Crystal  Space group  System  Functional  Remark  Result  experiment
Ta2W2Mo  I4mm  -  SevenNet-l3i5 (machine-learned potential)  -  C44 66.97 GPa; Poisson's ratio (Voigt–Reuss–Hill average) 0.389; speed of sound (longitudinal, polycrystalline) 4.573 km/s; vt (polycrystal) 1.948 km/s; ΘD (elastic) 256.2 K  -
Ru2CuAg  Pmmm  -  PET-OMAD-S (machine-learned potential)  -  G_VRH 55.92 GPa; aggregate Young's modulus Y (VRH) 153.2 GPa; Poisson's ratio (Voigt–Reuss–Hill average) 0.370; speed of sound (longitudinal, polycrystalline) 4.921 km/s; vt (polycrystal) 2.235 km/s; ΘD (elastic) 312.4 K  -
lanthanum hafnium arsenide LaHfAs  P4/nmm  -  PET-MAD-S 1.6 (machine-learned potential)  -  G_VRH 33.59 GPa; aggregate Young's modulus Y (VRH) 86.22 GPa; C11 119.1 GPa; C12 83.34 GPa; C13 36.18 GPa; C33 80.93 GPa  -
Si2CN4  Aea2  +2.4% uniaxial strain along [100], other dimensions held  GFN1-xTB (tight binding)  -  energy relative to the unstrained structure 4.610 meV per atom; uniaxial stress (tension positive) 4.247 GPa  -
KAu2PSe4  I222  -  DFT-LDA  -  conduction-band effective mass 0.32 m0  -
LiBiS2  R-3m  -  AFQMC  -  cohesive energy of the solid 3.261 eV atom⁻¹  -
lanthanum tin antimonide LaSn2Sb  P4/mmm  -  r2SCAN+SOC  -  DOS within ~0.2 eV of EF 0.534 states/eV per atom  -
yttrium niobium oxide YNbO4  Cmcm  -  r²SCAN  -  cell volume per atom 16.2 Å3/atom  YNbO4 (C2/c): volume 12.22 Å³/atom (diffraction)
ordered Cd0.25Hg0.75Se0.5Te0.5  Cmm2  -  GGA-PBEsol  -  lowest Γ-point phonon frequency excluding acoustic modes (imaginary reported as negative) 16.48 cm-1  -
ordered W0.8Mo0.2N  P-6m2  -  GGA-PBEsol  -  lowest Γ-point phonon frequency excluding acoustic modes (imaginary reported as negative) 51.66 cm-1  -
yttrium tantalum oxide YTaO4  Cmc21  -  HSE  -  cell volume per atom 13.2 Å3/atom  YTaO4 (P2/c): volume 12.21 Å³/atom (diffraction)
rock-salt ScS  Fm-3m  -  HSEsol  -  DOS within ~0.4 eV of EF 0.393 states/eV per atom  -
Zr2RuZn intermetallic  P4/mmm  -  r²SCAN  -  c-axis resistivity scaling figure of merit (ρ0λ) 20.23 10⁻¹⁶ Ω m²  -
BiSbO4  Cmc21  -  r²SCAN  -  conduction-band effective mass 1.61 m0  -
ZnRh2 intermetallic  Fd-3m  on the lattice of MgRh2  r²SCAN  -  spin polarisation near the Fermi level -41.07 %; largest local magnetic moment (spin contribution) 0.294 μB  -
K2CaIBr3  Cm  +2% uniaxial strain along [010]  GGA-PBEsol  -  cell volume per atom 34.2 Å3/atom  -
MgPbSn4Se6  P2/m  +3.6% shear strain between [001] and [010]  r²SCAN  -  energy relative to the unstrained structure 4.245 meV per atom; stress in shear 1.412 GPa  -
BaMgPH  P63mc  -3% biaxial strain in the (0001) plane, other dimensions held  r2SCAN+D3(BJ)  -  energy relative to the unstrained structure 17.61 meV per atom; mean in-plane stress σ∥ (positive = tensile) -4.290 GPa  -
ordered Sc0.5In0.5N  P4/nmm  -  SevenNet-0 (machine-learned potential)  -  G_VRH 91.49 GPa; aggregate Young's modulus Y (VRH) 234.8 GPa; C11 323.9 GPa; C12 101.0 GPa; C13 131.1 GPa; C33 253.7 GPa  -
CdTl4Sb4Te  R3m  on the lattice of CdTl4Sb4Se  r²SCAN  without LO-TO splitting  highest optical phonon frequency at Γ 164 cm-1  -
strontium copper silicide Sr2CuSi  R3m  on the lattice of Sr2CuGa  r²SCAN  -  spin polarisation near the Fermi level 0.80 %; largest local magnetic moment (spin contribution) 0.038 μB; orientationally averaged unscreened plasma frequency 2.580 eV  -
scandium indium aluminum nitride ScInAlN3  P3m1  -2.25% uniaxial strain along [1-100], other dimensions held  DFT-LDA  -  energy relative to the unstrained structure 7.498 meV per atom; uniaxial stress (tension positive) -10.41 GPa  -
VS  Pnma  +0.5% biaxial strain in the (001) plane  PBEsol+DMFT  -  highest long-lived on-site d-electron moment in the paramagnetic (PM) phase 0.409 μB; largest equal-time local magnetic moment of any d shell 1.886 μB; quasiparticle mass enhancement 1.495  -
ordered Sn0.5Si0.5O2  C2221  -  LAK  -  conduction-band effective mass 0.51 m0  -
Sc2Pd2AgAu intermetallic  Amm2  -  PET-MAD-S 1.6 (machine-learned potential)  -  maximum phonon frequency at Γ (simulation cell) 240.9 cm-1; ΔE_mix vs. I4mm ScPdAg and I4mm ScPdAu -3.901 meV per atom  -
ordered Mg0.375Zn0.625S0.875Se0.125  P3m1  -  DD-r2SCANH  -  calculated band gap 3.65 eV  -
2H-YCuO2  P63/mmc  +1.6% uniaxial strain along [0001], other dimensions held  GGA-PBEsol  -  energy relative to the unstrained structure 3.388 meV per atom; uniaxial stress (tension positive) 4.464 GPa  -
η-Mn3N2  I4/mmm  -  MS-B86bl  -  DOS within ~0.4 eV of EF 0.411 states/eV per atom; largest local magnetic moment (spin contribution) 3.456 μB  ordered moment 3.4 μB (for Mn, 11 K, neutron powder diffraction)
gallium oxide Ga2O3  R-3  -  r2SCAN+D3(BJ)  -  calculated band gap 3.51 eV  Ga2O3 (C2/m): band gap 4.9 eV (direct)
HfTaAg  P4/nmm  -  HSE  -  lowest Γ-point phonon frequency excluding acoustic modes (imaginary reported as negative) 72.05 cm-1  -
CaZrIr2  P4/mmm  -  r²SCAN  without LO-TO splitting  highest optical phonon frequency at Γ 257 cm-1  -
antiperovskite Y3SnC  -  on the lattice of Y3PbC  GGA-PBEsol  -  DOS within ~0.2 eV of EF 0.434 states/eV per atom  -